Computed values

compound & space group & system & functional & remark & result & experimental value \\
\hline
BaAu3Si & Pm-3m & - & r2SCAN+D4 & - & mean density of states in a window of roughly ±0.2 eV centred on E$_F$ 0.295 states/eV per atom & - \\
cubic Ti$_3$ZnC & Pm-3m & - & HSE06 & - & mean density of states in a window of roughly ±0.2 eV centred on E$_F$ 0.426 states/eV per atom; isotropic shear modulus μ (Hill approximation) 126.3 GPa; VRH Young's modulus 302.3 GPa; elastic stiffness c11 380.0 GPa; elastic stiffness c12 59.70 GPa; elastic stiffness c44 107.6 GPa & - \\
hexagonal PdB$_3$ & P-6m2 & - & GGA-PBEsol & - & mean density of states in a window of roughly ±0.2 eV centred on E$_F$ 0.312 states/eV per atom; Fermi-surface average of v$_F$ 5.527 10⁵ m/s; direction-averaged Drude plasma frequency 6.124 eV; in-plane Drude plasma frequency 4.726 eV; ω$_p$ ∥ c 8.236 eV; ρ$_{0λ}$ averaged over transport directions 8.743 10⁻¹⁶ Ω m² & - \\
tetragonal Re$_2$CoZn & P4mm & - & TPSS & - & mean density of states in a window of roughly ±0.2 eV centred on E$_F$ 0.735 states/eV per atom; Fermi-surface average of v$_F$ 2.865 10⁵ m/s; spin polarisation near the Fermi level 4.76 %; largest on-site spin moment 1.031 μB & - \\
Ti3Pt4 & I4/mmm & - & GAM & - & mean density of states in a window of roughly ±0.2 eV centred on E$_F$ 1.056 states/eV per atom & - \\
tetragonal Ta$_3$In & P4/mmm & +1.6% uniaxial strain along [001] & r²SCAN & - & mean density of states in a window of roughly ±0.2 eV centred on E$_F$ 0.518 states/eV per atom; Fermi-surface average of v$_F$ 4.055 10⁵ m/s; direction-averaged Drude plasma frequency 3.920 eV; in-plane Drude plasma frequency 4.404 eV; ω$_p$ ∥ c 2.703 eV; ρ$_{0λ}$ averaged over transport directions 16.55 10⁻¹⁶ Ω m² & - \\
orthorhombic TaNbGe & Fmmm & on the lattice of TaNbSi & HISS+SOC & - & mean density of states in a window of roughly ±0.2 eV centred on E$_F$ 0.355 states/eV per atom & - \\
trigonal SrMn$_2$As$_2$ & P-3m1 & - & LDA & not the ground state & mean density of states in a window of roughly ±0.2 eV centred on E$_F$ 0.736 states/eV per atom; spin polarisation near the Fermi level 21.07 %; largest on-site spin moment 1.834 μB & SrMn2As2 (trigonal CaAl2Si2-type, P-3m1): ordered moment = 3.6 μB (for Mn, neutron diffraction) \\
cubic W$_3$Fe & Fm-3m & - & r²SCAN & not the ground state & mean density of states in a window of roughly ±0.2 eV centred on E$_F$ 0.536 states/eV per atom; Fermi-surface average of v$_F$ 3.270 10⁵ m/s; spin polarisation near the Fermi level 21.07 %; largest on-site spin moment 2.552 μB & - \\
tetragonal Ba$_3$Al$_2$Zn & P4/mmm & - & LDA & - & mean density of states in a window of roughly ±0.2 eV centred on E$_F$ 0.844 states/eV per atom & - \\
NbTiFe & Imma & - & r2SCAN+SOC & doubtful & mean density of states in a window of roughly ±0.2 eV centred on E$_F$ 0.767 states/eV per atom; largest on-site spin moment 2.033 μB; max. abs. orbital moment on a single atom 0.035 μB & - \\
orthorhombic W$_2$Ru$_2$CN & Imm2 & on the lattice of Ti2Ru2CN & LDA & - & mean density of states in a window of roughly ±0.2 eV centred on E$_F$ 0.626 states/eV per atom & - \\
tetragonal NbPdZn$_2$ & P4/mmm & - & r2SCAN+SOC & - & mean density of states in a window of roughly ±0.2 eV centred on E$_F$ 0.397 states/eV per atom; Fermi-surface average of v$_F$ 5.419 10⁵ m/s & - \\
tetragonal SrRhSn & P4/nmm & - & LDA & doubtful: the average over energy may be far from the value at the Fermi level itself, and can even change the other way & mean density of states in a window of roughly ±0.2 eV centred on E$_F$ 0.861 states/eV per atom & - \\
trigonal ZrSiNbN$_3$ & P3m1 & - & optB88-vdW & - & mean density of states in a window of roughly ±0.2 eV centred on E$_F$ 0.283 states/eV per atom & - \\
ZrTaMoSi6 & P2 & - & SCAN & - & mean density of states in a window of roughly ±0.2 eV centred on E$_F$ 0.277 states/eV per atom & - \\